First-principles data

Formula & Space group & System & Functional & Remark & Result & measured \\
\hline
PbRu2S6 & P-31m & at 4 GPa & r2SCAN meta-GGA & - & volumetric strain -3.780 % & - \\
BaCeMn2O6 & P4/mmm & - & MACE-MPA-0 (machine-learned potential) & without LO-TO splitting & highest-frequency Γ mode without LO–TO splitting 462 cm-1 & - \\
RuFeSrO$_6$ & P312 & - & MGGAC & - & total magnetic moment per atom 0.66 μ_B/atom & - \\
Ir$_2$SrB$_2$ & Fddd & +3% biaxial strain in the (001) plane & GGA-PBEsol & - & cell volume per atom 15.5 Å³/atom & unstrained Ir2SrB2 (Fddd): volume 15.19 Å³/atom (diffraction) \\
Pd9AuSn2 & P4/mmm & - & PET-OMat-S (machine-learned potential) & - & G$_H$ 40.27 GPa; Hill-averaged Young's modulus 110.7 GPa; elastic tensor component C$_{11}$ 176.6 GPa; elastic tensor component C$_{12}$ 132.8 GPa; elastic tensor component C$_{13}$ 132.5 GPa; elastic tensor component C$_{33}$ 178.4 GPa & - \\
TlZnAgPd & F$\bar{4}$3m & - & HSE06 hybrid DFT & without LO-TO splitting & highest-frequency Γ mode without LO–TO splitting 125 cm-1 & - \\
Bi2Si3O9 & P63/m & at 2 GPa & r2SCAN meta-GGA & - & volumetric strain -2.899 % & - \\
α-CF4 & C2/c & at 3 GPa & rVV10 & - & conduction-band effective mass 0.65 m_0 & - \\
Al$_2$Ga$_2$NP$_3$ & P3m1 & -1.5% uniaxial strain along [0001] & GGA-PBEsol & - & cell volume per atom 17.5 Å³/atom & - \\
WVS2Se2 & No. 187 & - & r2SCAN meta-GGA & - & total magnetic moment per atom 0.16 μ_B/atom & - \\
Ir$_3$Si$_2$ & P$\bar{3}$m1 & - & r2SCAN meta-GGA & - & enthalpy of formation -0.68 eV atom⁻¹ & - \\
Ni$_2$PdCo$_3$ & P3m1 & - & GGA-PBEsol & - & enthalpy of formation 0.07 eV atom⁻¹ & - \\
VHfO$_4$ & I4$_1$md & - & GGA-PBEsol & - & cell volume per atom 11.0 Å³/atom & - \\
CrLi$_3$O$_8$ & I$\bar{4}$2m & - & r2SCAN meta-GGA & - & largest local magnetic moment (spin contribution) 1.280 μ_B & - \\
In$_2$PtGeO$_6$ & R3 & +1.2% uniaxial strain along [0001] & r2SCAN+D3(BJ) & - & cell volume per atom 11.8 Å³/atom & - \\
Pt5Cu & P-6m2 & - & r2SCAN meta-GGA & - & cell volume per atom 14.8 Å³/atom & - \\
Ga$_4$Ru$_5$Mn & P4/mmm & - & GGA-PBEsol & - & total magnetic moment per atom 0.21 μ_B/atom & - \\
scheelite strontium tungsten oxide & - & +4.5% shear strain between [001] and [100] & vdW-DF & doubtful & hole effective mass (harmonic mean over directions) 3.008 m_0 & - \\
Ge$_7$C & P$\bar{4}$3m & - & GGA-PBEsol & - & bulk modulus B 83 GPa & - \\
LaHg$_5$Sr$_4$ & P4/mmm & - & GGA-PBEsol & - & density of states within about 0.2 eV of the Fermi energy 0.682 states/eV per atom; G$_H$ 20.27 GPa; Hill-averaged Young's modulus 51.50 GPa; elastic tensor component C$_{11}$ 58.51 GPa; elastic tensor component C$_{12}$ 26.65 GPa; elastic tensor component C$_{13}$ 26.47 GPa & - \\
InSc$_2$Se & P6$_3$/mmc & - & r2SCAN meta-GGA & - & bulk modulus B 74 GPa & - \\
Au$_2$B$_2$S$_2$TeSe & C2 & - & GGA-PBEsol & - & bulk modulus B 62 GPa & - \\
NiAg2Cu2Ir2 & P1 & P1 order with 68% unlike pairs & MACE-MPA-0 (machine-learned potential) & - & enthalpy of formation 0.31 eV atom⁻¹ & - \\
Fe$_4$WCrTi$_6$ & I4/mmm & - & PET-OMat-S (machine-learned potential) & - & lowest optical phonon frequency at Γ (imaginary shown as negative) 99.84 cm-1 & - \\
Co$_2$LiIO$_6$ & R3 & -0.75% biaxial strain in the (10-10) plane & HSE06 hybrid DFT & - & cell volume per atom 9.7 Å³/atom & - \\
BiHf$_2$Sb$_3$ & Fmm2 & - & LAK & - & density of states within about 0.2 eV of the Fermi energy 0.236 states/eV per atom & - \\
NiMoNb$_2$Ti$_2$ & P4mm & +1.5% biaxial strain in the (110) plane & HISS & - & density of states within about 0.2 eV of the Fermi energy 0.727 states/eV per atom & - \\
HgInPd$_{10}$Se$_2$ & I4/mmm & -1% biaxial strain in the (001) plane & GGA-PBEsol & - & density of states within about 0.4 eV of the Fermi energy 0.353 states/eV per atom; strain energy E$_s$ 1.278 meV/atom; half-trace of the in-plane stress tensor (compression negative) -1.320 GPa & - \\
GaCdNi$_4$Ti$_2$ & P4/mmm & on the lattice of Ti2Ni4InGa & HSE06 hybrid DFT & doubtful: it relaxed to a cell whose proportions differ from the given one's by over 8% & density of states within about 0.2 eV of the Fermi energy 0.571 states/eV per atom & - \\
Pd$_4$Fe$_3$ & C2/m & - & PET-OMat-S (machine-learned potential) & - & bulk modulus B 143 GPa & - \\
cubic cadmium(II) selenide & F$\bar{4}$3m & +2.4% biaxial strain in the (110) plane, other dimensions held & HSE06 hybrid DFT & - & mean NN distance 2.699 Å; shortest Se–X distance (X in the first shell) 2.699 Å; maximum distance from Se to its first-shell neighbors 2.712 Å & - \\
tetradymite (Bi$_2$Te$_2$S) & - & - & LAK & - & theoretical E$_g$^dir 0.777 eV & band gap 0.22 eV (polycrystal, from the Seebeck coefficient against temperature) \\